Calculated properties

Calculations on Pr₂NiFeO₆ (P2₁/c, No. 14) with r2SCAN+U (remark: 4f moments left out) yield a maximum on-site magnetic moment of 3.74 μ_B, a magnetization of 0.60 T, a magnitude of the spin polarization at the Fermi level of 100 % and an energy advantage of parallel spin alignment over the best alternative arrangement of 10 meV per magnetic atom.

Calculations on CeCrF6 (I4/m) with r2SCAN yield a maximum on-site magnetic moment of 2.39 μ_B.

With PBE, we obtain for RbWF6 (R-3m) a maximum on-site magnetic moment of 0.43 μ_B, a magnetization of 0.08 T and an energy advantage of parallel spin alignment over the best alternative arrangement of 0.0 meV per magnetic atom.

With r2SCAN+rVV10, we obtain for Mn₂TlAsTe (P3m1, No. 156) a maximum on-site magnetic moment of 4.17 μ_B, a magnetization of 0.00 T and an energy advantage of parallel spin alignment over the best alternative arrangement of -270 meV per magnetic atom.

With r2SCAN, we obtain for YCo₂As₂ (I4/mmm, No. 139) a maximum on-site magnetic moment of 0.92 μ_B, a magnetization of 0.25 T, a magnitude of the spin polarization at the Fermi level of 1 % and an energy advantage of parallel spin alignment over the best alternative arrangement of 4.5 meV per magnetic atom.

With r2SCAN, we obtain for UOsAl (Cmcm) a maximum on-site magnetic moment of 1.70 μ_B, a magnetization of 0.38 T, a magnitude of the spin polarization at the Fermi level of 35 % and an energy advantage of parallel spin alignment over the best alternative arrangement of 23.6 meV per magnetic atom.

With r2SCAN+U, we obtain for Na₃Co₂O₅ (C2/m, No. 12) (remark: the magnetic order is undecided) a maximum on-site magnetic moment of 0.71 μ_B, a magnetization of 0.00 T and an energy advantage of parallel spin alignment over the best alternative arrangement of 0.0 meV per magnetic atom.

With r2SCAN+U, we obtain for CsMnPO₄ (R3̄, No. 148) a maximum on-site magnetic moment of 4.25 μ_B, a magnetization of 0.00 T and an energy advantage of parallel spin alignment over the best alternative arrangement of -67 meV per magnetic atom.

Calculations on Ni₂FeCl₇ (P1, No. 1) with r2SCAN+rVV10 yield a maximum on-site magnetic moment of 3.92 μ_B, a magnetization of 0.22 T and an energy advantage of parallel spin alignment over the best alternative arrangement of -14 meV per magnetic atom.

Calculations on AgHgNiCl₆ (Pc, No. 7) with r2SCAN+rVV10 yield a maximum on-site magnetic moment of 1.49 μ_B, a magnetization of 0.06 T, a magnitude of the spin polarization at the Fermi level of 100 % and an energy advantage of parallel spin alignment over the best alternative arrangement of 15 meV per magnetic atom.

With r2SCAN+U, we obtain for Cs₂LiCrF₆ (P3̄m1, No. 164) (remark: the magnetic order is undecided) a maximum on-site magnetic moment of 2.40 μ_B, a magnetization of 0.21 T and an energy advantage of parallel spin alignment over the best alternative arrangement of 0.0 meV per magnetic atom.

Calculations on FeIr (Pm3̄m, No. 221) with PBE yield a maximum on-site magnetic moment of 3.02 μ_B, a magnetization of 0.00 T, a magnitude of the spin polarization at the Fermi level of 0.0 % and an energy advantage of parallel spin alignment over the best alternative arrangement of -220 meV per magnetic atom.

With r2SCAN+rVV10, we obtain for BaV₂Sb₂ (I4/mmm, No. 139) a maximum on-site magnetic moment of 2.61 μ_B, a magnetization of 0.51 T, a magnitude of the spin polarization at the Fermi level of 99 % and an energy advantage of parallel spin alignment over the best alternative arrangement of 5 meV per magnetic atom.

As measured, CoPt (P4/mmm) has an ordered moment of 1.7 μB (for Co, on a powder) and a net moment of 1.2 μB/atom. With PBE, we obtain for fct CoPt a maximum on-site magnetic moment of 1.94 μ_B, a magnetization of 0.98 T, a magnitude of the spin polarization at the Fermi level of 61 % and an energy advantage of parallel spin alignment over the best alternative arrangement of 42 meV per magnetic atom.

With r2SCAN, we obtain for WFe₄NiAl₄ (Pmmn, No. 59) a maximum on-site magnetic moment of 1.13 μ_B, a magnetization of 0.00 T and a magnitude of the spin polarization at the Fermi level of 0.0 %.

Calculations on NbMnPt₂Sn₂ (I4̄2d, No. 122) with PBE yield a maximum on-site magnetic moment of 3.96 μ_B, a magnetization of 0.38 T, a magnitude of the spin polarization at the Fermi level of 100 % and an energy advantage of parallel spin alignment over the best alternative arrangement of 70 meV per magnetic atom.

Calculations on (H₃O)CoCl₃ (R3c, No. 161) with r2SCAN yield a maximum on-site magnetic moment of 2.57 μ_B, a magnetization of 0.00 T and an energy advantage of parallel spin alignment over the best alternative arrangement of -90 meV per magnetic atom.

In the lab, CoCl2 (rhombohedral, R-3m) shows an ordered moment of 3.1 μB (for Co, neutron diffraction). With r2SCAN+rVV10, we obtain for CoCl₂ (Imma, No. 74) a maximum on-site magnetic moment of 2.60 μ_B, a magnetization of 0.57 T and an energy advantage of parallel spin alignment over the best alternative arrangement of 7 meV per magnetic atom.

With PBE, we obtain for YCu₂O₄ (I4₁/a, No. 88) a maximum on-site magnetic moment of 0.40 μ_B, a magnetization of 0.00 T, a magnitude of the spin polarization at the Fermi level of 0.0 % and an energy advantage of parallel spin alignment over the best alternative arrangement of -1 meV per magnetic atom.

Calculations on VBe₂ (Fd3̄m, No. 227) with r2SCAN yield a maximum on-site magnetic moment of 0.43 μ_B, a magnetization of 0.00 T, a magnitude of the spin polarization at the Fermi level of 0.0 % and an energy advantage of parallel spin alignment over the best alternative arrangement of -3 meV per magnetic atom.

Calculations on Fe2OBr4 (P-1) with r2SCAN+U+rVV10 yield a maximum on-site magnetic moment of 3.50 μ_B, a magnetization of 0.00 T and an energy advantage of parallel spin alignment over the best alternative arrangement of -199 meV per magnetic atom.

With r2SCAN, we obtain for BaSr₃Nb₂Mo₂O₁₂ (R32, No. 155) a maximum on-site magnetic moment of 1.26 μ_B, a magnetization of 0.00 T and an energy advantage of parallel spin alignment over the best alternative arrangement of -247 meV per magnetic atom.

With r2SCAN, we obtain for Ta3Co4Si2 (Cm) a maximum on-site magnetic moment of 0.30 μ_B, a magnetization of 0.00 T, a magnitude of the spin polarization at the Fermi level of 0.0 % and an energy advantage of parallel spin alignment over the best alternative arrangement of -1 meV per magnetic atom.

With r2SCAN, we obtain for VO (Pm3̄m, No. 221) a maximum on-site magnetic moment of 0.63 μ_B, a magnetization of 0.05 T, a magnitude of the spin polarization at the Fermi level of 15 % and an energy advantage of parallel spin alignment over the best alternative arrangement of -8 meV per magnetic atom.

Calculations on Ba₂Co₂O₅ (C2/c, No. 15) with r2SCAN+U yield a maximum on-site magnetic moment of 2.64 μ_B, a magnetization of 0.00 T and an energy advantage of parallel spin alignment over the best alternative arrangement of -211 meV per magnetic atom.

Calculations on CsV₂F₆ (P6₃/mmc, No. 194) with r2SCAN+U yield a maximum on-site magnetic moment of 1.89 μ_B, a magnetization of 0.00 T and an energy advantage of parallel spin alignment over the best alternative arrangement of -10.9 meV per magnetic atom.

With r2SCAN, we obtain for double perovskite LiLa₂MoO₆ a maximum on-site magnetic moment of 0.48 μ_B and a magnetization of 0.09 T.

Calculations on CsBaCo₄As₄ (Cmmm, No. 65) with r2SCAN yield a maximum on-site magnetic moment of 0.94 μ_B, a magnetization of 0.00 T, a magnitude of the spin polarization at the Fermi level of 0.0 % and an energy advantage of parallel spin alignment over the best alternative arrangement of -13 meV per magnetic atom.

Experiment gives NiMnIn2O6 (P21/c) an ordered moment of 3 μB (for Mn, 1.5 K, neutron powder diffraction). Calculations on double perovskite NiMnIn₂O₆ with r2SCAN+U yield a maximum on-site magnetic moment of 2.74 μ_B, a magnetization of 0.56 T and an energy advantage of parallel spin alignment over the best alternative arrangement of 4 meV per magnetic atom.

Calculations on La2FeReN5 (P4/mcc) with r2SCAN yield a maximum on-site magnetic moment of 2.12 μ_B, a magnetization of 0.22 T, a magnitude of the spin polarization at the Fermi level of 52 % and an energy advantage of parallel spin alignment over the best alternative arrangement of 57 meV per magnetic atom.

With r2SCAN+U, we obtain for Ba₃Fe₂O₇ (Cmcm, No. 63) (remark: the magnetic order is undecided) a maximum on-site magnetic moment of 3.62 μ_B, a magnetization of 0.56 T, a magnitude of the spin polarization at the Fermi level of 100 % and an energy advantage of parallel spin alignment over the best alternative arrangement of 0.0 meV per magnetic atom.

Calculations on CoSnF₇ (Cmcm, No. 63) with r2SCAN+U yield a maximum on-site magnetic moment of 2.99 μ_B, a magnetization of 0.00 T and an energy advantage of parallel spin alignment over the best alternative arrangement of -9 meV per magnetic atom.